MACE-MPA-0 (machine-learned potential) gives orthorhombic perovskite CaMnO₃ (remark: not the ground state) a V/N of 11 Å³ per atom.

PET-OMAD-S (machine-learned potential) predicts that Ag₃In₃BiSb (Pmm2) has a V/N of 23 Å³ per atom.

DFT (LDA) gives BiSbSe₃ (C2) a V/N of 27 Å³ per atom.

In experiments on ZnWO4 (P2/c), the volume is 11.03 Å³/atom (diffraction). DFT-PBE gives ZnWO4 (P2/c) a V/N of 11 Å³ per atom.

DFT-PBEsol gives TaVSe₅ (I4mm) (under an applied pressure of 4 GPa) a V/N of 33 Å³ per atom.

As measured, Sb (R-3m) has a volume of 29.99 Å³/atom (78 K, diffraction). PBE+D3 gives gray antimony (Sb) a V/N of 31 Å³ per atom.

EAM (force field) predicts that Fe₇Co (Cmmm) has a V/N of 12 Å³ per atom.

When unstrained CoSe (P63/mmc) is measured, the volume is 15.12 Å³/atom (diffraction). PET-OMat-S (machine-learned potential) gives CoSe (P63/mmc) (-3.6% uniaxial strain along [0001]) a V/N of 15 Å³ per atom.